| crystal | symmetry | case | method | cell volume per atom [Å^3/atom] | experimental value |
|---|---|---|---|---|---|
| Ru3Ni2 | P4/mmm | - | vdW-DF-cx | 12.3 | - |
| ScAlO3 (scandium orthoaluminate) | C2/m | uniaxially strained by -1% along [010] | PBE | 10.6 | unstrained ScAlO3 (Pnma): volume = 9.30 Å³/atom (293 K, diffraction) |
| NbSeS | P-6m2 | - | PBE+D3(BJ) | 19.9 | - |
| PbCdSe2 | P-6m2 | - | rVV10 | 35.4 | - |
| Na2SnWO6 | R-3 | under biaxial strain of -0.75% in the (0001) plane | PBEsol | 11.7 | - |
| Sc2InAlO6 | R3 | under biaxial strain of -1% in the (0001) plane | SevenNet-0 (machine-learned potential) | 11.2 | - |
| Hf2TiVN4 | P2/m | under biaxial strain of -0.8% in the (001) plane | MACE-MPA-0 (machine-learned potential) | 10.4 | - |
| Heusler LiAg2In | Fm-3m | - | PET-OMat-S (machine-learned potential) | 18.4 | volume = 17.72 Å³/atom (diffraction) |
| ordered Sn0.2Si0.8C | I-4m2 | under biaxial strain of -1.5% in the (100) plane | PET-MAD-S 1.6 (machine-learned potential) | 11.1 | - |
| LuBiAl2O6 | R32 | - | PBE | 10.6 | - |
| CuCdAlO3 | P3m1 | at a pressure of 8 GPa | r2SCAN | 10.1 | - |
| Co2NiCu | R3m | - | PBEsol | 10.6 | - |
| ordered Mg0.4Zn0.6O | R3m | - | LDA | 11.5 | - |
| Ta4NbMo3C4 | Pm | - | MACE-MPA-0 (machine-learned potential) | 13.3 | - |
| FeCl2 (iron dichloride) | R-3m | - | rev-vdW-DF2 | 20.4 | volume = 21.91 Å³/atom (diffraction) |
| Zr2WTiSi4 | Pm | - | r2SCAN | 15.9 | - |